BeLiBO₃ (space group P2₁/c, monoclinic) / r2SCAN+rVV10 / cell volume per atom: 8 Å³ per atom; vs experiment: BeLiBO3 (P-1): volume 8.54 Å³/atom (293 K, diffraction)
Sr₃Mg₈MnP₈O₃₂ (space group P3̄, trigonal) / PBE0 / cell volume per atom: 13 Å³ per atom
Ni₂₇ScSi₂₆ (space group Pm3̄m, cubic) / r²SCAN / cell volume per atom: 11 Å³ per atom
NbTiSbO₆ (space group P1̄, triclinic) / HSE / cell volume per atom: 12 Å³ per atom
UNa₂GeO₆ (space group P2₁/m, monoclinic) / r2SCAN+rVV10 / cell volume per atom: 15 Å³ per atom
Ta₂MnSe₆ (space group C2/m, monoclinic) / r2SCAN+rVV10 / cell volume per atom: 22 Å³ per atom
Ir₇Mn₄Ge₆ (space group Im3̄m, cubic) / r²SCAN / cell volume per atom: 15 Å³ per atom
Ca₂OSe (space group P4/nmm, tetragonal) / r2SCAN+rVV10 / cell volume per atom: 20 Å³ per atom